- beta-GaS (P63/mmc): r2SCAN+rVV10 cell volume per atom 22 Å³ per atom; vs experiment: volume = 21.57 Å³/atom (diffraction)
- NbTa63N64 (Fm-3m, #225): GGA-PBEsol density ρ 15.31 g/cm³, E_hull (compound itself excluded from the hull) 296 meV per atom, density of states at the Fermi energy 0.40 per eV per atom
- stannite Cu2ZnSiTe4 (I-42m): an optimally tuned hybrid (PBE-based) tuned fraction of short-range exact exchange 31.0 %, spatial spread of the Wannier orbital on which the hybrid functional is tuned 3.17 Å²
- Zn2Ge2SbP3 (C2): HSE hole Fermi surface complexity factor (HSE06) 1.3, smallest eigenvalue of the HSE06 hole effective mass tensor 0.32 m0, largest principal hole effective mass (HSE06) 0.54 m0, minimum vertical separation between the two highest valence bands near the VBM (HSE06) 0.03 eV, assured N_v*K* for holes (HSE06) 1.3, assured hole density-of-states effective mass (HSE06) 0.49 m0